PBEsol+DMFT run on AlCo3Sc2 (R-3m, #166) finished: max. long-lived d moment (PM state) = 0.258 Bohr magnetons, maximum instantaneous local moment of a d shell = 1.434 Bohr magnetons
r²SCAN run on L12 Fe3Ge, manganese-for-iron substitution, on 1 of 24 sublattice sites (remark: doubtful: the reference from which the result counts may be unsound) finished: substitutional energy = 0.0 eV
GGA-PBEsol run on lutetium(III) telluride (Lu2Te3) (R-3, #148), (11-20) face, slab thickness = 3.7 Å finished: ionization energy = 4.9 eV
PET-OMat-S (machine-learned potential) run on lisiguangite (BiCuPtS3), (001) face, slab thickness = 6.2 Å finished: surface energy = 0.2 J/m^2
PBEsol+DMFT run on Hf2InRh2 (P4/mbm, #127) finished: computed band-gap energy = 0.0 eV
HSE06+D3(BJ) run on S6SeTeW4 (Pm, #6) finished: computed band-gap energy = 1.1 eV
GGA-PBEsol run on β-tellurium trioxide, indium-for-tellurium substitution, on 1 of 8 sublattice sites finished: substitutional energy = 3.9 eV
r2SCAN+rVV10 run on Ni3Rh2(001) surface (Immm, #71), slab thickness = 6.4 Å finished: work function Φ = 4.6 eV
DD-r2SCANH run on Mg2SiO4 (Cmc21), Ru substituting for Mg (4-fold site), 1 in 12 finished: computed largest Eg near the Fermi energy = 5.408 eV, computed highest occupied to lowest unoccupied eigenvalue gap = 5.408 eV [lab value: undoped Mg2SiO4 (forsterite, Pnma): band gap 7.8 eV]
r²SCAN run on B2 ruthenium aluminide finished: density of electronic states g(E) within roughly 0.4 eV on either side of the Fermi level = 0.730 states/eV per atom
GGA-PBEsol run on NiY2Zn (Fm-3m, #225) finished: bulk modulus B = 80 GPa
HSE run on YInO3 (P63cm), S substituting for O (site 3 of 4), 1 in 18 finished: computed largest Eg near the Fermi energy = 3.119 eV, computed highest occupied to lowest unoccupied eigenvalue gap = 3.119 eV [lab value: undoped YInO3 (P63cm): band gap 3.8 eV (powder, diffuse reflectance edge)]